DFT results

TiPt2S3Se3 [P3m1] (+1.6% biaxial strain in the (0001) plane) was studied in r2SCAN+D3(BJ), where its cell volume per atom equals 21 Å³ per atom.

In2Ga2P3As [Pm] was studied in optB88-vdW, where its cell volume per atom equals 25 Å³ per atom.

Within HSE06, In2GaS [#63] (biaxially strained by -1% in the (010) plane) is found to have a cell volume per atom of 22 Å³ per atom.

ordered BaZr0.5Ti0.5O3 [#123] was studied in SCAN, where its cell volume per atom equals 14 Å³ per atom.

SrAu2F12 [P-4m2] was studied in rev-vdW-DF2, where its cell volume per atom equals 17 Å³ per atom.

Li3AsS3Te [#160] was studied in PBEsol, where its cell volume per atom equals 29 Å³ per atom.

Within EAM (force field), Pt3CuAl3 [#160] (remark: doubtful: it relaxed to a cell whose proportions differ from the given one's by over 8%) is found to have a cell volume per atom of 15 Å³ per atom.

Within rVV10, Sn2GeCuSe4 [#6] is found to have a cell volume per atom of 26 Å³ per atom.

Within PBEsol, CO2 [Fm-3m] is found to have a cell volume per atom of 7 Å³ per atom. In the lab, CO2 (Pa-3) shows a volume of 14.82 Å³/atom (150 K, diffraction).

RbLiGeF6 [#149] was studied in LDA, where its cell volume per atom equals 14 Å³ per atom.

NiCo2TiO6 [#146] was studied in r2SCAN, where its cell volume per atom equals 9 Å³ per atom.

ordered Sc0.5Al0.25Ga0.25N [#6] (at 10 gigapascals) was studied in r2SCAN, where its cell volume per atom equals 11 Å³ per atom.